First-principles data

| Crystal | Symmetry | Functional | Result | experimental value |
|---|---|---|---|---|
| KZnInSe3 | P21/m | r²SCAN+rVV10 | EFG Vzz (K) -0.40 ×10²¹ V/m²; EFG asymmetry parameter η at the K site 0.46; magnitude of CQ(K) 0.587 MHz; maximum potassium nuclear quadrupole resonance (NQR) frequency 0.304 MHz; EFG Vzz (Zn) -1.25 ×10²¹ V/m²; EFG asymmetry parameter η at the Zn site 0.76 | - |
| CsIn(SO4)2 | P-3 | r2SCAN meta-GGA | mean Bader basin volume V_Bader of Cs 36.4 Å^3; mean Bader basin volume V_Bader of In 11.2 Å^3; mean Bader basin volume V_Bader of S 3.5 Å^3; mean Bader basin volume V_Bader of O 16.3 Å^3 | - |
| C6H2F4 | C2/c | r²SCAN+rVV10 | E(VB) − E(VB−1) 0.05 eV | - |
| NiPdAl2 | P4/mmm | r2SCAN meta-GGA | σ_abs/V for a small spherical nanoparticle in water at λ = 400–700 nm 24 μm²/μm³; σ_abs/V for a small spherical nanoparticle in water at λ = 700–1350 nm 6.3 μm²/μm³ | - |
| Na3Tm2YO6 | C2/m | r2SCAN meta-GGA | Tm 5d orbital occupancy per atom 1.3; occupied Tm 5d band centre relative to the VBM -1.79 eV; Y 4d orbital occupancy per atom 1.3; occupied Y 4d band centre relative to the VBM -1.76 eV; O 2p orbital occupancy per atom 5.0; occupied O 2p band centre relative to the VBM -1.18 eV | - |
| KNa4Br5 | C2/m | HSE06 hybrid DFT | theoretical Eg 5.46 eV | - |
| Mo3Rh4 | Immm | r2SCAN meta-GGA | average volume per atom 14.4 Å3/atom | - |
| LiPuBr5 | C2/c | r²SCAN+rVV10 | NN Li–Br separation 2.52 angstrom; NN Pu–Br separation 2.72 angstrom | - |
| YZnTe2 | Amm2 | r²SCAN+rVV10 | imaginary part of the interband dielectric function at 3 eV 12; imaginary part of the interband dielectric function at 5 eV 11 | - |
| P5N5Br10 | P-1 | r²SCAN+rVV10 | average electron effective mass 3.40 m0 | - |
| tetragonal Cs2AgF4 | - | r2SCAN meta-GGA | modulus of rigidity 12.2 GPa; Young's modulus of elasticity 32.9 GPa; Poisson's ratio σ 0.35; density ρ 5.11 g/cc; modulus of hydrostatic compression 35.5 GPa; universal anisotropy index A^U 0.82 | - |
| Ba3Co4Si16 | I4/mmm | r2SCAN meta-GGA | imaginary part of the interband dielectric function at 0.5 eV 83; imaginary part of the interband dielectric function at 0.75 eV 72; imaginary part of the interband dielectric function at 1 eV 44; imaginary part of the interband dielectric function at 1.25 eV 23; imaginary part of the interband dielectric function at 1.5 eV 23; imaginary part of the interband dielectric function at 2 eV 20 | - |
| CaCu4Ag | F-43m | r2SCAN meta-GGA | σ_abs/V for a small spherical nanoparticle in water at λ = 400–700 nm 23 μm²/μm³; σ_abs/V for a small spherical nanoparticle in water at λ = 700–1350 nm 3.9 μm²/μm³ | - |
| LiZrPdGa | F-43m | r2SCAN meta-GGA | average volume per atom 15.6 Å3/atom | - |
| FeRh6Ir | Fm-3m | r2SCAN meta-GGA | magnetic moment per atom 0.00 Bohr magnetons per atom | - |
| SrRh6Se8 | R-3 | r2SCAN meta-GGA | mean Bader basin volume V_Bader of Sr 19.0 Å^3; mean Bader basin volume V_Bader of Rh 16.1 Å^3; mean Bader basin volume V_Bader of Se 23.8 Å^3 | - |
| NaBa2NpO6 | C2/m | r2SCAN meta-GGA | energy difference between the first and second conduction bands 0.93 eV; hole effective mass 4.4 m0; hole DOS effective mass 7.3 m0; hole effective density of states (Nv) at 300 K 4.9e+20 cm⁻³; E(VB) − E(VB−1) 0.09 eV | - |
| Na3VCl6 | C2 | r²SCAN+U+rVV10 | effective electron mass at 2° to the [10−1] direction 9.8 m0; electron effective mass along b 12 m0; me* along [101] 15 m0 | - |
| TiSnF6 | C2/m | r2SCAN meta-GGA | density ρ 3.33 g/cc | - |
| La2Pd4SbP3 | P-4m2 | HSE06 hybrid DFT | theoretical Eg 0.00 eV | - |
| La4Ag2In5 | P2/m | r2SCAN meta-GGA | dNN(Ag–Ag) 2.86 angstrom; NN Ag–In separation 3.06 angstrom; dNN(In–In) 3.08 angstrom; NN La–Ag separation 3.23 angstrom | - |
| In4Ga5 | I4/mmm | r2SCAN meta-GGA | mean Bader basin volume V_Bader of In 23.4 Å^3; mean Bader basin volume V_Bader of Ga 20.3 Å^3 | - |
| KPb2LaBr8 | P2/m | r²SCAN+rVV10 | NN La–Br separation 2.93 angstrom; NN Pb–Br separation 2.94 angstrom; NN K–Br separation 3.18 angstrom | - |
| C10H22Cl2CuN2 | C2 | r²SCAN+rVV10 | energy above hull (E_hull) 134 meV/atom; cohesive energy 4.13 eV per atom; density ρ 1.64 g/cc | - |
| Rb4KReO6 | C2/m | r²SCAN + SOC | bandgap (r2SCAN, SOC included) 2.68 eV | - |
| β-GaO(OH) | Pmn21 | HSE06 hybrid DFT | theoretical Eg 5.21 eV | GaO(OH) (Pnma): band gap 4.9 eV (nanostructure, UV-vis absorption) |
| GdZnPO | R-3m | r2SCAN meta-GGA | average electron effective mass 0.84 m0 | - |
| KCmTe4 | P4/nbm | r²SCAN+rVV10 | hole eff. mass (ab plane) 0.36 m0; effective mass of holes in the c direction 21 m0 | - |
| Ti2Ni2Ga | Immm | r2SCAN meta-GGA | Ga 4p orbital occupancy per atom 2.8; normalized first moment of the occupied Ga 4p projected density of states about EF -3.34 eV | - |
| Hf3PN | Cmcm | r2SCAN meta-GGA | modulus of rigidity 120 GPa; Young's modulus of elasticity 298 GPa; Poisson's ratio σ 0.24; density ρ 12.6 g/cc; modulus of hydrostatic compression 193 GPa; universal anisotropy index A^U 0.25 | - |
| Sr2Ir(OH)8 | P21/c | r2SCAN meta-GGA | EFG Vzz (Sr) -5.65 ×10²¹ V/m²; EFG asymmetry parameter η at the Sr site 0.52; magnitude of CQ(Sr) 41.7 MHz; maximum strontium nuclear quadrupole resonance (NQR) frequency 6.79 MHz | - |
| Sr2CdTcO6 | P-1 | HSE06 hybrid DFT | theoretical direct gap Eg^dir 1.25 eV | - |